Simulation summary

compound & space group & case & theory & remark & result & experiment \\
\hline
W3TeS5 & Cm & - & rev-vdW-DF2 & - & atomic volume 19 Å3/atom & - \\
intermetallic FePtNi & #156 & - & EAM (force field) & - & atomic volume 12 Å3/atom & - \\
WSeTe & #160 & - & PBE+D3(BJ) & - & a 3.393 Å; unit cell dimension c 19.82 Å; mass density 9.843 g/cm3; average nearest-neighbour interatomic distance 2.603 Å; average interlayer spacing 6.605 Å & - \\
CoPtGeSi(001) surface & #4 & 5.5 Å thick & revPBE & doubtful: it includes the strain energy of another functional's geometry & surface energy 0.8 J/m2 & - \\
magnesium zinc oxide MgZnO2 & #156 & La on the Mg site (site 2 of 2), site fraction 1/8 & PBEsol & - & a 3.338 Å; unit cell dimension c 10.36 Å; doped-site bond distance d_avg, averaged over the 4 nearest neighbours 2.233 Å; change in average atomic volume 5.352 % & - \\
Ru2FeSn & Fm-3m & - & PBEsol & - & D(E) averaged from about 0.2 eV below to about 0.2 eV above EF 0.654 states/eV per atom; Fermi velocity averaged over the Fermi surface 3.414 10⁵ m/s; spin polarization P close to the Fermi level 56.62 %; highest spin magnetic moment among all atomic sites 3.066 μ_B & ordered moment 3.16 μB (for Fe, at 15 K, by neutron diffraction, on a powder) \\
Ge3N4 & P31c & - & PBEsol & - & formation energy per atom -0.2 eV atom⁻¹ & Ge3N4 (phase not stated): formation enthalpy -15.1 kcal/mol, or -0.0935 eV/atom (298 K) \\
Si3GeSn2(11-20) surface & #156 & 6.1 Å layer with hydrogen surface passivation & r²SCAN & - & nucleus-to-nucleus film thickness excluding hydrogen atoms 4.674 Å; shortest distance between non-H atoms 2.363 Å & - \\